r²SCAN predicts that As3PS6 in Pm has a hole effective mass (harmonic mean over directions) of 0.559 mₑ.
DFT-LDA predicts that strontium calcium sulfide (SrCaS₆) in P4̄ has a mixing energy relative to SrS₃ and CaS₃ in the P4̄21m structure of 1.772 meV per atom.
DD-r2SCANH gives cubic CdSe in F4̄3m (uniaxially strained by -1.6% along [111]) a theoretical direct band gap of 1.493 eV. As measured, unstrained CdSe (zinc blende, F-43m) has a band gap of 1.71 eV.
DFT-LDA gives rocksalt CaO (uniaxially strained by +3% along [110]) a theoretical energy band gap of 3.3 eV. In the lab, unstrained CaO (Fm-3m) shows a band gap of 7.0 eV.
GGA-PBEsol predicts that tin niobium oxide (Sn₂Nb₂O₇) in C2/m has an average volume per atom of 14 A^3/atom.
PBEsol+DMFT predicts that CoSi in Pnma has a largest screened d-shell local moment in the paramagnetic phase of 0.186 Bohr magnetons, a largest unscreened (instantaneous) d-shell local moment of 1.337 Bohr magnetons and a quasi-particle mass in units of the bare band mass of 1.426.
PET-MAD-S 1.6 (machine-learned potential) predicts that NiAs-type NbS has a formation enthalpy of -1.1 eV/atom.
SevenNet-l3i5 (machine-learned potential) gives TaTi₅C₄Si₂ in P3m1 a B0 of 187 GPa.